First-principles data

PET-MAD-S 1.6 (machine-learned potential) run on GaSc5Y2N8 (P4/mmm) finished: elastic constant C44 = 136.8 GPa, Poisson's ratio (Hill average) = 0.196, longitudinal speed of sound in a polycrystal = 8.460 km/s, transverse speed of sound in a polycrystal = 5.203 km/s, elastic Debye temperature = 745.8 K
PBEsol run on ZrNbO4 (P-4m2), (110) in-plane biaxial strain of -0.5% finished: density of states within about 0.2 eV of the Fermi level = 0.635 states/eV per atom
PBEsol run on Ru6Rh7Co (P3m1) finished: theoretical band gap = 0.0 eV
PBE run on GaYN2 (P3m1) finished: mean electron effective mass = 0.15 electron masses
PBE run on Tl4C3 (R-3m) finished: density of states within about 0.2 eV of the Fermi level = 0.211 states/eV per atom
optB88-vdW run on SnPbY2O6 (R32) finished: lowest optical phonon at the zone centre (negative if imaginary) = -172.0 cm⁻¹
PBEsol run on Sc2InGaO6 (R3), +1% biaxial strain in the (11-20) plane finished: lattice constant c = 14.12 Å, density = 5.382 g/cm³, mean distance to the nearest neighbour = 2.018 Å, shortest distance from O to its first shell of neighbours = 1.957 Å, longest distance from O to its first shell of neighbours = 2.279 Å, strain normal to the (11-20) plane = -0.893 %
GFN1-xTB (tight binding) run on In2Ga2As3Sb (R3m), +0.75% uniaxial strain along [0001] finished: volume = 27 Å³ per atom
LAK run on alpha-lithia (remark: doubtful) finished: lowest optical phonon at the zone centre (negative if imaginary) = 339.4 cm⁻¹
GW (G₀W₀@PBE) run on silver(I) iodide-IV finished: theoretical smallest direct gap = 2.125 eV [measured: AgI (wurtzite, P63mc): band gap 2.8 eV (300 K)]
PBEsol run on α-tin monotelluride finished: density = 6.621 g/cm³, lattice constant a = 4.438 Å, lattice constant c = 10.87 Å, mean distance from the Sn site to its 6 nearest neighbours = 3.138 Å [measured: SnTe (Fm-3m): density 6.44 g/cm³]
PBEsol run on CuPt-ordered InP0.5As0.5, (0001) in-plane biaxial strain of -1% finished: lattice constant a = 4.181 Å, lattice constant c = 20.82 Å, density = 5.304 g/cm³, mean distance to the nearest neighbour = 2.557 Å, shortest distance from In to its first shell of neighbours = 2.541 Å, longest distance from In to its first shell of neighbours = 2.624 Å
LDA run on CaCr4S8 (R-3m), spins ferromagnetic (remark: doubtful) finished: density of states within about 0.4 eV of the Fermi level = 0.552 states/eV per atom, spin polarisation near the Fermi level = 91.14 %
PBEsol run on GaAlAu (F-43m) finished: formation energy = -0.4 eV per atom
r2SCAN run on Zr2HfSiO8 (C2/m) (remark: doubtful) finished: mean electron effective mass = 0.74 electron masses
CHGNet 0.3.0 (machine-learned potential) run on nickel disilicide (Fm-3m) finished: volume = 13 Å³ per atom [measured: volume 13.17 Å³/atom (diffraction)]
PBE+D2 run on ordered Ge0.5Si0.5C (P-6m2), at a pressure of 6 GPa finished: volume = 13 Å³ per atom
r2SCAN run on ordered Sn0.25Si0.25Ge0.5 (P-4m2), uniaxial strain ∥ [001]: +1.2% finished: energy relative to the unstrained cell = 0.864 meV/atom, uniaxial stress, positive in tension = 1.091 GPa
vdW-DF-cx run on LuYO3 (P3m1), P3m1 site ordering, fraction of unlike pairs = 33% (remark: doubtful: it includes the strain energy of another functional's geometry) finished: formation energy = -3.9 eV per atom
r2SCAN run on RbNaH2O2 (Pm), +1% biaxial strain in the (001) plane finished: theoretical smallest direct gap = 3.136 eV
r2SCAN+D3(BJ) run on AlB7N8 (Pmm2), at a pressure of 3 GPa finished: theoretical band gap = 2.2 eV
r2SCAN+rVV10 run on rock-salt YS (Fm-3m) finished: density of states within about 0.2 eV of the Fermi level = 0.439 states/eV per atom, mean Fermi velocity = 9.039 10⁵ m/s
SevenNet-0 (machine-learned potential) run on Ag5FBr4 (I4/mmm) (remark: without LO-TO splitting) finished: highest zone-center phonon frequency = 185 cm⁻¹
RPBE run on cubic perovskite lead metastannate finished: theoretical smallest direct gap = 2.624 eV [measured: PbSnO3 (Fd-3m): band gap 2.8 eV (powder, UV-vis diffuse reflectance)]